formula; space group; theory; remark; energy of formation [eV/atom]; experiment
Ba₃Y; Cmmm; PET-OMat-S (machine-learned potential); -; 0.18; -
Ga₃Sc₄Si₅; Cm; DFT-HSE06; -; -0.47; -
Ir7Ga; Fm-3m; DFT-PBEsol; -; -0.07; -
CaSnZn; F4̄3m; PET-MAD-S 1.6 (machine-learned potential); -; -0.53; -
SbTaTi; P4/nmm; PET-MAD-S 1.6 (machine-learned potential); -; -0.12; -
ordered Li₃As₀.₅Sb₀.₅; P6̄m2; DFT-HSE06; -; -0.75; -
Co2FeGa; P4/mmm; DFT-HSE06; -; -0.32; Co2FeGa (Fm-3m): formation enthalpy -103 kJ/mol (give or take 0.027, at 298 K, by direct synthesis calorimetry)
CCuS₂V₂; P3m1; DFT-PBEsol; -; -0.68; -
Sn2Zn2Se3Te; Cm; r2SCAN+rVV10; -; -0.47; -
NaPSn; R3m; DFT (LDA); -; -0.29; -
Mo₂NbSi₆; C222; PET-OMat-S (machine-learned potential); -; -0.48; -
GaLa₂Rh; Amm2; vdW-DF-cx; doubtful: it includes the strain energy of another functional's geometry; -0.64; -
PTe; I4/mmm; PET-OMat-S (machine-learned potential); -; 0.22; -
MgO₄Sc₂; R3m; DFT (LDA); doubtful: it includes the strain energy of another functional's geometry; -3.61; -
La₂PtZn; Amm2; DFT-HSE06; -; -0.79; -
AgIr₂La₂; Immm; DFT-PBEsol; -; -0.49; -
Ga₂In₂S₃Se₂Te; P1; DFT-HSE06; -; -0.63; -
BrKO₆Pd; P312; DFT-r2SCAN; -; -0.26; -
InMgZr₂; I4/mmm; DFT (LDA); -; -0.24; -
GeNbTi; Pmmn; DFT-r2SCAN; -; -0.56; -
Cu₄Sn₂Ti₃; P6̄2m; DFT-HSE06; -; -0.11; -
Ba₂CaNbO₉SrTa; P3m1; r2SCAN+D3(BJ); -; -3.20; -
SrSc2O4; Pnma; DFT-PBEsol; -; -3.45; -
GaI₃Na₂; Immm; PET-MAD-S 1.6 (machine-learned potential); -; -1.19; -